First-principles data

Task: estimate the crystal optics for second-harmonic generation (r2SCAN's bands, shifted to HSE06's gap) result for LiCaRhH₆ [F-43m, no. 216].
Answer: birefringence at a wavelength of 1064 nm 0.000

Q: What does r2SCAN give for K₂Te₃ (potassium tritelluride) [Pnma, no. 62]?
A: The E_f is -0.9 eV/atom.

Q: What does r2SCAN give for Li₂Hf₃ON₄ [Immm, no. 71]?
A: The electron effective mass is 0.38 m_e.

Task: estimate the vdW-DF3-opt2 result for PbBi2CdO6 [R3].
Answer: average volume per atom 15 A^3/atom

Experiment gives Ba2LaSbO6 (R-3) a static permittivity of 15.8 (polycrystal, resonant modes of a filled microwave cavity).
Q: What does r2SCAN give for Ba₂LaSbO₆ [R-3, no. 148]?
A: The static dielectric constant is 22.

When Ag2TeO3 (P21/c) is measured, the volume is 15.13 Å³/atom (diffraction).
Task: estimate the r2SCAN+rVV10 result for Ag2TeO3 [P21/c].
Answer: average volume per atom 15 A^3/atom

Q: What does r2SCAN give for TlSeH [Pbcm, no. 57]?
A: The net magnetization is 0.0 μB/atom.

Q: What does r2SCAN give for TlLaSnCl₆ [P3, no. 143]?
A: The optical dielectric constant calculated with r2SCAN is 4.36.